| crystal | symmetry | theory | remark | ΔE$_f$ [eV per atom] | measured |
|---|---|---|---|---|---|
| CuSe | C2/m, monoclinic | MACE-MPA-0 (machine-learned potential) | - | -0.07 | CuSe (P63/mmc): formation enthalpy -39.6 kJ/mol (at 298 K, by calorimetry) |
| Ga$_4$SSe$_5$ | C2/m, monoclinic | HSE06 hybrid DFT | doubtful: it includes the strain energy of another functional's geometry | -0.44 | - |